Computed values

Calculations on MgZnO2 (R-3m) with r²SCAN, averaged at 300 K yield an average hole effective mass of 3.004 m₀. With DFT (PBEsol), we obtain for tetragonal Au1 Bi4 Rh1 (P4/mmm) a bulk resistivity at room temperature of 12.4 micro-ohm cm. Calculations on LuFe2Ge2 (I4/mmm) with r2SCAN meta-GGA yield a net magnetization of 1.05 μB per atom. Calculations on K2In2Al3F13 (Cmmm) with r²SCAN+rVV10 yield a crystallographic density Dx of 3.76 g/cm³ and a cohesion energy of 4.82 eV atom⁻¹. With DFT (PBEsol), we obtain for hexagonal yttrium dialuminide (P63/mmc) a net magnetization of 0.00 μB per atom. Calculations on rhombohedral rubidium beryllium borate fluoride (R-3c) with r2SCAN meta-GGA yield a clamped-ion permittivity ε∞ computed with the r2SCAN functional of 2.16. Calculations on orthorhombic Ba3 Pb1 S1 (Pnma) (temperature: 300) with Boltzmann equation in PET-MAD, on a structure that the potential relaxed and DFT didn't yield a mean LTC at 300 K (phonon Boltzmann equation, machine-learned force field) of 0.68 W/m·K, a lattice contribution to the thermal conductivity at 300 K, maximum over all directions (Boltzmann transport, machine-learnt potential) of 0.80 W/m·K, a MLIP-BTE phonon thermal conductivity at 300 K, minimised over all directions of 0.58 W/m·K, a highest-to-lowest directional ratio of lattice thermal conductivity κl at 300 K obtained by solving the BTE with a machine learning potential (MLP) of 1.39, a Tr(κL)/3 of the isotope-pure crystal at 300 K from the phonon Boltzmann equation with an ML interatomic potential of 0.69 W/m·K and an average phonon linewidth-to-frequency ratio at 300 K from the Boltzmann transport equation with a machine-learned interatomic potential of 2.2 %. Calculations on orthorhombic Cu1 La2 Rb1 Te4 (Cmcm) with r2SCAN meta-GGA yield a crystallographic density Dx of 5.43 g/cm³, a decomposition energy (negative if stable) of 8 meV per atom and a cohesion energy of 4.18 eV atom⁻¹. Calculations on orthorhombic Mg1 Np1 O4 (Cmmm) with r2SCAN meta-GGA yield a calculated E_gap of 1.39 eV. Calculations on hexagonal Al2 Si4 Y3 (P-6m2) with r2SCAN meta-GGA yield an E_form of -0.61 eV atom⁻¹. Calculations on monoclinic sodium vanadium trioxide (P21/m) with evGW0 yield a calculated E_gap of 6.09 eV. Measurements on NaVO3 (C2/c) find a band gap of 3.1 eV (powder, 295 K, diffuse reflectance). With r²SCAN+rVV10, we obtain for hexagonal Ga1 In1 S2 (P63mc) an electron density-of-states effective mass of 0.20 m₀, an effective electron mass mn* in the direction of lowest mass of 0.21 m₀, a largest principal value of the conduction-band effective mass tensor of 0.23 m₀, an energy separation to the next conduction band at the CBM of 0.67 eV, a hole density-of-states effective mass of 1.08 m₀ and a lowest hole effective mass in any crystal direction of 0.19 m₀. Calculations on HgCd(SCN)4 (I-4) with r2SCAN meta-GGA yield an E_form of 0.15 eV atom⁻¹. Calculations on hexagonal As1 Li1 Sr1 (P63/mmc) with r²SCAN+rVV10 yield a crystallographic density Dx of 4.00 g/cm³, a decomposition energy (negative if stable) of -74 meV per atom and a cohesion energy of 3.42 eV atom⁻¹. Calculations on tetragonal Au4 Sr1 Zn2 (I4/mmm) with r²SCAN+rVV10, from the optical spectrum yield a Drude plasma frequency of 5.48 eV. With r2SCAN meta-GGA, we obtain for orthorhombic As2 S1 Tb3 (Immm) an E_form of -2.03 eV atom⁻¹. Calculations on monoclinic As1 Li1 Te2 (Cc) with r2SCAN meta-GGA yield a calculated E_gap of 0.44 eV. With DFT (PBEsol), we obtain for monoclinic Br2 La2 Si1 (P21/m) a crystallographic density Dx of 5.57 g/cm³ and a total DOS at the Fermi energy of 0.30 per eV per atom. Calculations on BaB2O4 (R3c) with HSE06 hybrid DFT (remark: without LO-TO splitting) yield a highest optical phonon frequency at Γ of 1565 cm^-1. With r2SCAN meta-GGA, we obtain for trigonal zirconium(IV) selenide (P-3m1) (no spin) a calculated minimum direct energy gap of 0.43 eV. Calculations on monoclinic As3 Ge2 Li1 (Cc) with r2SCAN meta-GGA yield a decomposition energy (negative if stable) of 33 meV per atom. With r²SCAN+rVV10, we obtain for Cs2GeTe2S (P-1) an E_form of -0.92 eV atom⁻¹. Calculations on triclinic Br1 Cl4 Cs1 (P-1) with r²SCAN+rVV10 yield a net magnetization of 0.00 μB per atom. With r2SCAN meta-GGA, we obtain for tetragonal Cs1 In1 O2 (I-42d) (remark: without LO-TO splitting) a highest optical phonon frequency at Γ of 685 cm^-1.